Simulation summary

Task: estimate the BEEF-vdW result for Bi4 Br2 Ca1 O6 in I4/mmm, tetragonal.
Answer: volume per atom 20.9 Å^3/atom

Task: estimate the Stillinger-Weber (force field) result for Cd4HgTe2Se3 in Cm (+1.5% biaxial strain in the (100) plane).
Answer: volume per atom 30.8 Å^3/atom

Task: estimate the DFT (r2SCAN) result for Mn2 P2 Ti1 in I4/mmm, tetragonal.
Answer: volume per atom 12.4 Å^3/atom

Q: What does PET-OMat-S+D3(BJ) (machine-learned potential) give for SrSc2S3O in Cmc21?
A: The volume per atom is 19.0 Å^3/atom.

Task: estimate the BEEF-vdW result for Al1 Hg1 Zr2 in I4/mmm, tetragonal.
Answer: volume per atom 20.6 Å^3/atom

Task: estimate the SevenNet-l3i5 (machine-learned potential) result for Co1 Nb1 Si1 in F-43m, cubic.
Answer: volume per atom 15.1 Å^3/atom

Q: What does DFT (LDA) give for NiAs-type chromium monotelluride?
A: The volume per atom is 19.2 Å^3/atom.
When it is measured, the volume is 21.31 Å³/atom (diffraction).

Task: estimate the DFT (r2SCAN) result for Hf2FePtSb2 in I-42d (-1.2% biaxial strain in the (001) plane).
Answer: volume per atom 19.6 Å^3/atom

Q: What does DFT (r2SCAN) give for Nb1 Ru2 Zn1 in Fm-3m, cubic?
A: The volume per atom is 14.5 Å^3/atom.

Q: What does DFT (LDA) give for tetragonal indium monotelluride (under uniaxial strain of +2.4% in the [001] direction)?
A: The volume per atom is 29.2 Å^3/atom.
Measurements on unstrained InTe (Fm-3m) find a volume of 29.22 Å³/atom (diffraction).

Task: estimate the EAM (force field) result for Co2 Fe1 Zr2 in Immm, orthorhombic.
Answer: volume per atom 14.9 Å^3/atom

Q: What does PET-OMat-S (machine-learned potential) give for Ge1 Pt4 Te5 in R-3m, rhombohedral (ε_biax = -1.2% in the (11-20) plane)?
A: The volume per atom is 22.3 Å^3/atom.

Q: What does DFT-PBEsol give for TaV5Nb in P-1 (at 5 GPa)?
A: The volume per atom is 14.0 Å^3/atom.

Q: What does PET-OMat-S (machine-learned potential) give for Sc2AgLi in Cmcm?
A: The volume per atom is 20.3 Å^3/atom.

Task: estimate the DFT-PBEsol result for C1 Ga1 Mo2 in C2/m, monoclinic.
Answer: volume per atom 13.1 Å^3/atom

Task: estimate the PET-OMAD-S+D3(BJ) (machine-learned potential) result for C6H8O4 in P1, triclinic.
Answer: volume per atom 8.5 Å^3/atom
When C6H8O4 (P1) is measured, the volume is 9.21 Å³/atom (293 K, diffraction).

Task: estimate the hybrid DFT (HSE06) result for NiGa3 in P42/mnm.
Answer: volume per atom 15.9 Å^3/atom

Task: estimate the rev-vdW-DF2 result for Br2 Ca3 Fe2 O5 in I4/mmm, tetragonal (ε_biax = -1.5% in the (001) plane).
Answer: volume per atom 15.1 Å^3/atom

Q: What does DFT (r2SCAN) give for Co3 P1 Rh1 in Pm-3m, cubic?
A: The volume per atom is 13.6 Å^3/atom.

Q: What does hybrid DFT (HSE06) give for Cu4 Nb1 in R-3m, rhombohedral?
A: The volume per atom is 13.5 Å^3/atom.

Q: What does MACE-MPA-0 (machine-learned potential) give for Cu2 Fe1 Pd8 in C2/m, monoclinic (ε_biax = -1% in the (001) plane)?
A: The volume per atom is 14.5 Å^3/atom.

Task: estimate the DFT (r2SCAN) result for Al5 Co2 Ni2 Rh1 in P4/mmm, tetragonal.
Answer: volume per atom 11.9 Å^3/atom

Q: What does rVV10 give for C5H9NO3S in P1, triclinic (at a pressure of 4.5 GPa)?
A: The volume per atom is 7.8 Å^3/atom.
In experiments on C5H9NO3S (P1) at ambient pressure, the volume is 9.70 Å³/atom (298 K, diffraction).

Task: estimate the DFT (r2SCAN) result for Ag1 Ga4 Ni1 in P4/mmm, tetragonal (under uniaxial strain of -3% in the [001] direction).
Answer: volume per atom 16.7 Å^3/atom

Q: What does DFT-PBEsol give for Ge4 Ni2 Pt5 in P3m1, trigonal?
A: The volume per atom is 15.2 Å^3/atom.

Q: What does MACE-MPA-0 (machine-learned potential) give for S2 Sc3 Te2 in C2/m, monoclinic?
A: The volume per atom is 24.0 Å^3/atom.

Q: What does MACE-MPA-0 (machine-learned potential) give for LaY2O4 in Cmcm (-1.5% biaxial strain in the (001) plane)?
A: The volume per atom is 14.9 Å^3/atom.

Task: estimate the DFT-PBEsol result for Al1 As1 Ga1 Sb1 in Pmm2, orthorhombic.
Answer: volume per atom 25.8 Å^3/atom

Q: What does r2SCAN+D3(BJ)-ATM give for C10H12Cl2AgN4O2 in P-1, triclinic?
A: The volume per atom is 10.4 Å^3/atom.

Q: What does DFT-PBEsol give for BaTiRuO6 in P-31m (at 3 GPa)?
A: The volume per atom is 13.9 Å^3/atom.

Q: What does DFT (r2SCAN) give for Ag2 Cu2 Pd5 Sn3 in Imm2, orthorhombic (under uniaxial strain of -1.2% in the [001] direction)?
A: The volume per atom is 16.3 Å^3/atom.

Task: estimate the DFT (r2SCAN) result for La2 O9 Sc1 Y3 in P3m1, trigonal.
Answer: volume per atom 14.1 Å^3/atom